Compound	Symmetry	Theory	Remark	Volume per atom [A^3/atom]	measured
Ag4Zn2SnSiO8	P1	HSE06 hybrid DFT	-	14.2	-
Co3Cu	P-6m2	EAM (force field)	-	11.3	-
ordered Hg0.2Zn0.8S0.6Te0.4	Cm	PET-OMat-S (machine-learned potential)	-	24.9	-
NbVAu10	C2/m	DFT (PBEsol)	not the ground state	16.9	-
SnGe6Se3S2Te2	Imm2	PET-OMat-S (machine-learned potential)	-	25.1	-
Rb2Tl3AgO2S	Pmm2	MS0	-	30.0	-
KAgHfS3	Cmcm	HSE06 hybrid DFT	-	23.1	-
AgCdGaTe3	Cc	r2SCAN meta-GGA	-	32.2	-
CaV2O5	Cmcm	CHGNet 0.3.0 (machine-learned potential)	-	15.1	-
Zr2FeIn	P4/mmm	DFT (PBEsol)	-	18.6	-
Na2ThP2	P-3m1	HSE06 hybrid DFT	-	24.4	-
Hf4GaSi	I422	HSE06 hybrid DFT	-	19.3	-
Cu5PdAu6In4	Fmmm	DFT (PBEsol)	-	16.0	-
ZrMoGe	Pnma	r²SCAN+rVV10	-	17.3	-
Sr3Au2Pb4	C2/m	SOGGA	-	29.2	-
ordered Ta0.25Nb0.75AsSe	C2	DFT (PBEsol)	-	18.4	-
BaZnAl2	R-3m	r2SCAN meta-GGA	-	26.2	-
Mg3Sc3CuGe2	P-62m	r2SCAN meta-GGA	-	18.9	-
Ti5NbCo6	Immm	MACE-MPA-0 (machine-learned potential)	-	13.3	-
Ag4AuSn	C2/m	DFT (PBEsol)	-	17.6	-
ScPd	Cmcm	r²SCAN+D3(BJ)-ATM	-	18.4	ScPd (Pm-3m): volume = 17.69 Å³/atom (diffraction)
Fe2Ni7	P-31m	EAM (force field)	-	10.6	-
Sc6As3Sb2Bi	C2/m	DFT (PBEsol)	-	22.3	-
ZnCd3Te4	P-43m	r2SCAN meta-GGA	-	33.5	-
rutile HfO2	-	DFT-LDA	-	12.1	HfO2 (P21/c): volume = 11.53 Å³/atom (diffraction)
ordered W0.75Mo0.25S1.75Se0.25	Pm	PET-OMat-S+D3(BJ) (machine-learned potential)	-	17.9	-
CaLaAsSe	R3m	r2SCAN meta-GGA	-	28.4	-
RhPS	P213	r2SCAN meta-GGA	-	15.1	-
CsPS3	Immm	MS1	-	33.8	-
TiNiCuAl	F-43m	r2SCAN meta-GGA	-	12.9	-
VMnFeCo	F-43m	SevenNet-l3i5 (machine-learned potential)	-	11.5	-
In2SnS	I-42d	r²SCAN+D3(BJ)-ATM	-	30.6	-